{"compound": "Ti", "space_group": "Fm-3m", "observed": "Ti (P63/mmc): volume = 17.64 Å³/atom (diffraction)", "method": "WC", "volume [Å³ per atom]": 16.7}
{"compound": "Ca₂O₆PbTi", "space_group": "P4/mmm", "method": "PBEsol", "density [g/cm³]": 5.523, "mean distance to the nearest neighbour [Å]": 2.127, "lattice constant a [Å]": 5.662, "lattice constant c [Å]": 4.044, "mean distance from the Ca site to its 12 nearest neighbours [Å]": 2.842}
{"compound": "Ti2Nb2CoRu3", "space_group": "Fmmm", "system": "-2.25% biaxial strain in the (100) plane, other dimensions held", "method": "PBEsol", "remark": "doubtful", "density of states within about 0.2 eV of the Fermi level [states/eV per atom]": 1.069, "largest spin moment on one atom [μB]": 0.000, "energy relative to the unstrained cell [meV/atom]": 24.49, "mean in-plane stress, positive in tension [GPa]": -12.40, "spin polarisation near the Fermi level [%]": 21.23}
{"compound": "1T-TiSe2", "space_group": "P-3m1", "system": "-1.6% biaxial strain in the (0001) plane", "observed": "unstrained TiSe2 (hexagonal, P-3m1): density = 5.26 g/cm³; unstrained TiSe2 (trigonal C6, P-3m1): a = 3.548, c = 5.988 Å (298 K)", "method": "PBE+D3(BJ)", "lattice constant a [Å]": 3.426, "lattice constant c [Å]": 5.911, "density [g/cm³]": 5.689, "mean distance to the nearest neighbour [Å]": 2.531, "shortest distance from Se to its first shell of neighbours [Å]": 2.531, "longest distance from Se to its first shell of neighbours [Å]": 2.531}
{"compound": "Al₃N₆ScY₂", "space_group": "P3m1", "method": "vdW-DF-C09", "calculated smallest direct gap [eV]": 2.469}
{"compound": "diamond (carbon)", "observed": "shear modulus = 533 GPa (diamond, polycrystal, 298 K), Young's modulus = 1100 GPa (diamond, approximate value), C11 = 1080 GPa (diamond), C12 = 125 GPa (diamond, single crystal, 298 K, adiabatic), C44 = 576 GPa (cubic, single crystal), Poisson's ratio = 0.07 (diamond, CVD)", "method": "MACE-MPA-0 (machine-learned potential)", "shear modulus (Hill average) [GPa]": 401.3, "Young's modulus (Hill average) [GPa]": 876.9, "elastic constant C11 [GPa]": 738.1, "elastic constant C12 [GPa]": 169.2, "elastic constant C44 [GPa]": 505.3, "Poisson's ratio (Hill average)": 0.093}
{"compound": "zinc selenide", "system": "+0.5% biaxial strain in the (001) plane", "observed": "ZnSe (F-43m): band gap = 2.7 eV (p-type)", "method": "PBEsol", "calculated smallest direct gap [eV]": 1.190}
{"compound": "Co₃CrSi₄", "space_group": "R3", "method": "PBEsol", "volume [Å³ per atom]": 11.0}